Simulation summary

crystal	symmetry	case	method	remark	calculated bandgap energy [eV]	expt.
ZnYSbO	R-3m	-	rMS-RPBEl	-	0.00	-
AlIn4P4As	Imm2	with the lattice vectors of In4AlP4Sb	HSE	-	1.21	-
CaKSb	P63/mmc	with the lattice vectors of KSrSb	rev-vdW-DF2	-	0.33	-
Ga2ZnGeN4	I-42m	+4.5% biaxial (001) strain at constant perpendicular cell length	LDA	-	1.13	unstrained Ga2ZnGeN4 (alloy, P63mc): band gap 3.02 eV
InGaBAlP4	Pm	-	LDA	-	0.52	-
ZnIn2GeO6	P-3m1	on the lattice of ZnGa2GeO6	HSE06+D3(BJ)	-	1.31	-
Rb2AgIrCl6	P-3m1	-	HSE	-	3.48	-
In2GaAlN4	P-42m	-3% biaxial strain in the (001) plane, other dimensions held	HSE	-	2.17	-
Al2Cs2P2S	C2/m	-	HSE	-	2.60	-
Rb3KCl4F4	Amm2	-	HSE	-	4.70	-
Ga2InSb3	I-4m2	2 GPa	optB88-vdW	-	0.00	-
ZnPd5Hf	P4/mmm	with the lattice vectors of NbPd5Zn	LDA	-	0.00	-
Zn2Be2TeSe3	Pm	+2% isotropic strain within the (100) plane	r²SCAN	-	1.89	-
Al4SiGe3P4	Cm	-1% isotropic strain within the (001) plane	DD-r2SCANH	-	1.35	-
Cu2CoBaO4	P4/mmm	-	HSE	doubtful: the cells may be in different spin or electronic states, so their differences needn't come from the stated change	0.00	-
SnCuAu2	R3m	-1% isotropic strain within the (10-10) plane	HSE	-	0.00	-